Compound, Symmetry, System, Theory, Remark, Result, experiment
Li2SnCSiO7, P21/m, -, PBEsol, -, mean electron mass 0.61 electron masses, -
InGaAl2O6, Cm, -1% biaxial strain in the (010) plane, SevenNet-0 (machine-learned potential), -, "energy relative to the unstrained cell 1.991 meV/atom; mean in-plane stress, positive in tension -2.857 GPa", -
As1 B2 N1, P-4m2, -0.5% axial strain in the [001] direction, GFN1-xTB (tight binding), -, "energy relative to the unstrained cell 0.252 meV/atom; uniaxial stress, positive in tension -1.703 GPa", -
In3PAs2, Imm2, -, PBE, doubtful, elastic Debye temperature 246.5 K, -
Cu1 Mn6 Pt5, Pmmm, "biaxial ε∥ = -2.4%, (010) plane", PBE, -, longest distance from Pt to its first shell of neighbours 2.974 Å, -
O6 Si2 Zr1, C2, +1% axial strain in the [100] direction, PBE, -, calculated band gap 5.1 eV, -
anatase titania, -, "biaxial ε∥ = +3%, (001) plane", PBEsol, -, volume 12 Å³ per atom, unstrained TiO2 (I41/amd): volume 11.36 Å³/atom (diffraction)
HgSO4, F-43m, -, MACE-MPA-0+D3(BJ) (machine-learned potential), -, lowest optical phonon at the zone centre (negative if imaginary) -125.4 cm⁻¹, -
MnFeCo3Ni3, Pmm2, -, vdW-DF, -, density of states within about 0.2 eV of the Fermi level 1.185 states/eV per atom; spin polarisation near the Fermi level -3.96 %; largest spin moment on one atom 2.548 μB, -
MgSeO4, Cmcm, -, PBEsol+D3(BJ), -, volume 12 Å³ per atom, -
Sr2SnTiO6, Pmm2, -, PBEsol, -, volume 13 Å³ per atom, -
wurtzite cadmium selenide, -, -2% axial strain in the [0001] direction, bond-order (force field), -, lowest optical phonon at the zone centre (negative if imaginary) 58.67 cm⁻¹, -
Ga3 Ta1, I4/mmm, -, LDA, -, volume 15 Å³ per atom, volume 16.05 Å³/atom (diffraction)
Ga1 In3 Se2 Te2, P3m1, -, revPBE+D3(BJ), doubtful: it includes the strain energy of another functional's geometry, energy of formation -0.3 eV per atom, -
Ba1 O6 Pb1 Zr2, Amm2, "(001) biaxial strain, ε∥ = +2.4%, ε⊥ = 0", PBEsol, -, "mean in-plane stress, positive in tension 7.770 GPa", -
CsPbI3, P4/mbm, -1% biaxial strain in the (001) plane, PBE, -, mean electron mass 0.20 electron masses, -